Computed values

[r²SCAN+rVV10, against HSE06's band edges] LiCd2Zn2AlS6 [P21], P on S's site: defect's deepest level, from the nearer band edge = 1.23 eV, defect's acceptor level, above the valence-band top = 1.23 eV, defect's classical barrier to capture = 2.09 eV, peak energy of the acceptor's emission = 1.77 eV
[vdW-DF3-opt2] half-Heusler PtSnZr: density = 10.41 g/cm³, energy above competing phases = -180 meV/atom
[HSE] La2TiO5 (lanthanum titanium oxide) [P21/c, no. 14]: magnetic moment = 0.0 μB per atom
[r²SCAN] BaGe (barium germanide) [P21/c, no. 14]: volume = 33 Å³ per atom; vs observed: BaGe (Cmcm): volume = 32.45 Å³/atom (diffraction)
[LAK] P34Si3Sr18Zn35 [P3m1, no. 156]: volume = 21 Å³ per atom
[r²SCAN] Cu2S [P43212]: formation energy = -0.2 eV per atom; vs observed: Cu2S (phase not stated): formation enthalpy = -0.275 eV/atom
[r²SCAN] Mo2P3 [P-6m2]: shear modulus = 105 GPa, Young's modulus = 263 GPa
[r²SCAN+rVV10] AsO8Pr2V [I-4m2, no. 119]: formation energy = -2.9 eV per atom
[r²SCAN+rVV10] ordered Ba0.25Sr0.75O2 [Cmmm, no. 65]: shear modulus = 48 GPa, Young's modulus = 123 GPa
[r²SCAN] La2Hg5Sn3 [Cmmm], (010) surface: work function = 3.9 eV
[r²SCAN+rVV10] Na2Pb2Se2Te [R3m, no. 160]: calculated least direct gap = 1.38 eV
[r²SCAN] BeO7Pb2Si2 [P-421m, no. 113]: electronic permittivity by r2SCAN = 3.83
[r²SCAN] La6IrO12 (lanthanum iridium oxide) [R-3, no. 148]: density = 6.64 g/cm³, energy above competing phases = -12 meV/atom, cohesive energy = 6.54 eV/atom
[r²SCAN] B5IrNbPtTi [P-3m1, no. 164], without spin polarization: density = 10.36 g/cm³, cohesive energy = 6.72 eV/atom, states at Fermi level = 0.185 per eV per atom
[r²SCAN] BaY5O8 [Pmn21]: volume = 14 Å³ per atom
[HSE] ordered Sr0.25Ca0.75O [Pm-3m, no. 221]: calculated least direct gap = 5.02 eV
[r²SCAN+rVV10] Na2Sr3LaCuZn4Si5 [R3m]: volume = 22 Å³ per atom
[HSE] TaNbO5 (tantalum niobium oxide) [P21/m, no. 11]: calculated least direct gap = 4.38 eV, calculated band gap with spin-orbit coupling = 3.66 eV
[r²SCAN] Ge2O5Zn [P21/c, no. 14]: density = 5.05 g/cm³, energy above competing phases = 108 meV/atom, cohesive energy = 4.61 eV/atom
[r²SCAN+rVV10] In3Al7Sb10 [Cm]: formation energy = -0.2 eV per atom
[the study of adsorption in the RPA (on RPBE's orbitals and r²SCAN's structures)] LiTcO4 (lithium technetium oxide) [Cmcm, no. 63], (011) surface, sites: 1: adsorption energy of H2O in the RPA = -0.65 eV
[r²SCAN] ordered IrGa0.75Al0.25 [Im-3m, no. 229], neutral point defect V_Ir: change of the net moment by a vacancy = 0.00 μB
[r²SCAN] Th2RhP (thorium rhodium phosphide) [Cmcm, no. 63]: magnetic moment = 0.0 μB per atom
[r²SCAN+D4] Au5Bi2Sb4 (gold bismuth antimonide) [C2/c, no. 15], (102) surface: surface energy = 0.6 J/m²